ordered Si0.5Sn0.5 in No. 119 by LDA => DOS near E_F (about ±0.2 eV) 0.393 states/eV per atom, mean Fermi speed 12.62 10⁵ m/s
Pt2BeGe in No. 225 by r²SCAN => average volume per atom 13.6 Å3/atom
BaSr2MgGe2O8 in P-3m1, -1.5% biaxial strain in the (0001) plane by GGA-PBE => lattice constant a 5.599 Å, unit cell dimension c 7.230 Å, density 5.162 g/cc, mean nearest-neighbour (NN) spacing 1.948 Å, shortest Ba–neighbor distance in the first coordination shell 2.847 Å, maximum distance from Ba to its first-shell neighbors 2.847 Å
α-quartz SiO2, at 4.5 GPa by BKS (force field) => average volume per atom 11.6 Å3/atom; vs lab value: SiO2 (P3121) at ambient pressure: volume = 12.62 Å³/atom (diffraction)
MgCd2ZnS4 in P3m1, +1% uniaxial strain along [1-100] by mBJ => electron effective mass 0.30 m_e
Ga2AlSb3 in No. 119 by r2SCAN+D3(BJ) => average volume per atom 28.5 Å3/atom
Sc4In3N7 in No. 12, [010] axis strained uniaxially by +2% by GGA-PBE => average volume per atom 12.3 Å3/atom
ScGe2GaTe5 in P3m1 by rVV10 => E_form -0.41 eV atom⁻¹